First-principles data

Compound; Space group; System; experiment; Method; Remark; Result
CuHgNaSe4Sn; No. 82; ε_biax = +1.2% in the (110) plane; -; r²SCAN; -; "energy relative to the unstrained cell 1.896 meV/atom; mean in-plane stress, positive in tension 0.919 GPa"
cubic antiperovskite Ca3GeO; Pm-3m; -; Ca3GeO (Imma): band gap = 0.8 eV (powder, diffuse reflectance); SOGGA; -; computed band gap 0.0 eV
Zn3STe2; Imm2; -; -; evGW0@r²SCAN; -; computed band gap 2.4 eV
Sr2GeO4; I4/mmm; -; -; GGA-PBEsol; -; static dielectric constant 17
Cd2Mg3S6Zn; No. 1; -; -; HSE; -; formation energy -1.2 eV/atom
Br6MgSn; No. 148; ε_biax = +1.5% in the (0001) plane; -; r²SCAN+D3(BJ); -; "energy relative to the unstrained cell 1.716 meV/atom; mean in-plane stress, positive in tension 0.625 GPa"
C4CrNb3; No. 221; -; -; HSE; without LO-TO splitting; highest zone-center phonon frequency 631 cm-1
Cu4Ti3; No. 139; under uniaxial strain of +0.5% in the [001] direction; unstrained Cu4Ti3 (I4/mmm): ordered moment = 0.17 μB (single crystal, for Ti, 5 K, single-crystal neutron diffraction); GGA-PBEsol; -; "density of states within about 0.2 eV of the Fermi level 0.534 states/eV per atom; spin polarisation near the Fermi level 2.91 %; largest spin moment on one atom 0.257 μB; energy relative to the unstrained cell 0.177 meV/atom; uniaxial stress, positive in tension 0.733 GPa"
P3Rh4Sr; No. 123; -; -; PET-MAD-S 1.6 (machine-learned potential); -; "elastic constant C44 23.93 GPa; Poisson's ratio (Hill average) 0.308; longitudinal speed of sound in a polycrystal 4.911 km/s; transverse speed of sound in a polycrystal 2.585 km/s; elastic Debye temperature 335.7 K"
CdPb4STe4; No. 166; ε_biax = -0.8% in the (0001) plane; -; LDA; -; "energy relative to the unstrained cell 0.875 meV/atom; mean in-plane stress, positive in tension -0.590 GPa"
CoTaO3; R-3; -; -; r²SCAN+rVV10; -; net magnetic moment 0.4 μB/atom
Hf3RuCd2; P4/mmm; -; -; LDA; -; volume 19 Å³/atom
CaS3; Aea2; -0.75% biaxial strain in the (001) plane; -; PBE0; -; computed band gap 2.6 eV
IrNbPb; No. 216; lattice fixed to that of NbIrSn; -; HSE; -; computed smallest direct gap 1.974 eV
AlAsGa4In2Sb6; No. 8; -; -; r²SCAN; -; volume 30 Å³/atom
Ag2HgS4Sn; No. 121; -; Ag2HgS4Sn (wurtzite-stannite, Pmn21): band gap = 1.32 eV; BEEF-vdW; doubtful: the gap is so narrow that the bands may be crossed or inverted; computed band gap 0.1 eV
Cd2O4Pb; No. 12; -; -; r²SCAN+rVV10; -; computed smallest direct gap 0.597 eV
F3NO4Sn3; No. 146; -; -; GGA-PBEsol; -; mean electron effective mass 1.89 m_e
Be2Ge2P3As; C2; -; -; WC; -; hole mass (harmonic mean over directions) 0.241 m_e
BaMgO2; No. 129; pressurized to 12 GPa; -; SCAN0; -; computed band gap 5.3 eV
CHfInSc2; No. 123; -; -; vdW-DF-cx; -; lowest optical phonon at the zone centre (negative if imaginary) 123.0 cm⁻¹
Al6As5P; No. 156; lattice fixed to that of Ga6PAs5; -; LDA; -; computed band gap 1.6 eV
NiCu3Al4; P4/mmm; -; -; SOGGA; -; volume 12 Å³/atom
Mg3S3TeZn; No. 6; -; -; GGA-PBEsol; -; "hole mass (harmonic mean over directions) 0.378 m_e; shear modulus (Hill average) 17.62 GPa; Young's modulus (Hill average) 47.69 GPa; Poisson's ratio (Hill average) 0.353; longitudinal speed of sound in a polycrystal 4.971 km/s"
Rh6TiV; No. 123; -; -; optB86b-vdW; -; formation energy -0.5 eV/atom
NaO2Ta; No. 194; -; -; r²SCAN; -; hole mass (harmonic mean over directions) 0.667 m_e
Ni3PdSi4; No. 38; ε_biax = -2% in the (100) plane; -; r²SCAN; -; phonon-limited resistivity at 300 K 13 μΩ cm
ordered Ti0.5Zr0.5Zn; No. 225; lattice fixed to that of HfZrZn2; -; vdW-DF-cx; -; density of states within about 0.2 eV of the Fermi level 0.409 states/eV per atom
Mg2AgGaTe4; I-42m; +4.5% uniaxial strain along [001], other dimensions held; -; HISS; -; "computed smallest direct gap 2.404 eV; energy relative to the unstrained cell 10.84 meV/atom; uniaxial stress, positive in tension 2.376 GPa"
ordered InP0.4Sb0.6; No. 119; -; -; GGA-PBEsol; -; volume 31 Å³/atom
Ag2GaInS4; No. 121; -; -; r²SCAN; -; formation energy -0.6 eV/atom
LaPt2Ge2; I4/mmm; -; -; rev-vdW-DF2; -; volume 20 Å³/atom